We ran r2SCAN+SOC on ordered Ga₀.₂₅Sc₀.₅Al₀.₂₅N in Pmmm and found that its hole mass (harmonic mean over directions) is 0.329 m_e.

We ran MS1 on Br₅Na₂Ni in I4mm and found that its largest spin moment on one atom is 0.990 μB.

We ran DFT (PBEsol) on RbNaTeCl6 in P312 (on the lattice of RbNaTeBr6) and found that its lowest optical phonon at the zone centre (negative if imaginary) is 24.01 cm⁻¹, its mean electronic relative permittivity is 2.606, its long-wavelength refractive index (mean over directions) is 1.614 and its birefringence (extraordinary less ordinary index) is -0.076.

When AuF₆Rb in R-3m is calculated with HSE06 hybrid DFT (remark: doubtful), the electron effective mass is 3.11 m_e.

When As₂GaN₂Sb₃ in Cmm2 is calculated with N12, the volume is 20.9 Å³/atom.

We ran RPA@r2SCAN on PtRuZnZr in F-43m and found that its formation energy is -0.68 eV/atom.

We ran r2SCAN meta-GGA on GePbPt₂Ti₂ in R3m and found that its electron effective mass is 1.75 m_e.

When CHfMo in P31m is calculated with PET-OMat-S (machine-learned potential), the bulk modulus is 224 GPa.

We ran r2SCAN meta-GGA on InLiTe₂ in P-3m1 (under an applied pressure of 6 GPa) and found that its lowest optical phonon at the zone centre (negative if imaginary) is 102.9 cm⁻¹.

We ran AM05 on CaAu2In in P4/mmm and found that its density of states within about 0.2 eV of the Fermi level is 0.369 states/eV per atom and its mean Fermi velocity is 8.866 10⁵ m/s.

We ran PET-OMat-S (machine-learned potential) on CuIr₂Zr in P4/mmm and found that its formation energy is -0.56 eV/atom.

When Cu3N in Pm-3m (+2.4% biaxial strain in the (110) plane, other dimensions held) is calculated with r2SCAN meta-GGA, the theoretical band gap is 0.33 eV. In the lab, unstrained Cu3N (Pm-3m) shows a band gap of 1.75 eV.

When ordered SnS₀.₄Se₀.₂Te₀.₄ in C2/m is calculated with r2SCAN+rVV10, the volume is 27.5 Å³/atom.

We ran MS2 on KTaF6 in Fm-3m and found that its volume is 23.8 Å³/atom.

When FeRuScTi in F-43m is calculated with MACE-MPA-0 (machine-learned potential), the volume is 15.0 Å³/atom.

We ran HSE06+BSE on TaNO in I41md (-1.5% biaxial strain in the (001) plane) and found that its refractive index at 589 nm with excitons is 2.788.

We ran DFT-LDA on C₃GeSi₄ in P-43m ((001) biaxial strain, ε = -1.5%) and found that its volume is 12.0 Å³/atom.

When Gd₃OZr in P-4m2 is calculated with DFT (PBEsol), the magnetic moment is 0.00 μB/atom.

When Cu₄IrPd₃ in P4/mmm is calculated with MACE-MPA-0 (machine-learned potential), the lowest optical phonon at the zone centre (negative if imaginary) is 61.34 cm⁻¹.

When SrPtCu4 in P-6m2 is calculated with r2SCAN meta-GGA, the resistivity from phonons at 300 K (in the basal plane) is 10.30 μΩ cm, the resistivity from phonons at 300 K (along c) is 9.139 μΩ cm, the electron-phonon coupling constant λ is 0.169 and the electrons' mean free path at 300 K is 19.77 nm.

We ran HSE06 hybrid DFT on In₂Pd₃Sc₂ in R-3m and found that its formation energy is -0.91 eV/atom.

When ordered Sc₀.₅Al₀.₅N in C2/m is calculated with WC (remark: doubtful: it includes the strain energy of another functional's geometry), the formation energy is -1.89 eV/atom.

We ran DFT (PBEsol) on AgCNS in R3m ([1-100] axis strained uniaxially by +0.5%) (remark: without LO-TO splitting) and found that its highest zone-center phonon is 2164 cm-1. When unstrained AgCNS (C2/c) is measured, the highest zone-centre phonon is 2150 cm⁻¹ (powder, Raman).

When ordered CsLiSe₀.₅Te₀.₅ in P4mm is calculated with DD-r2SCANH, the theoretical band gap is 3.80 eV.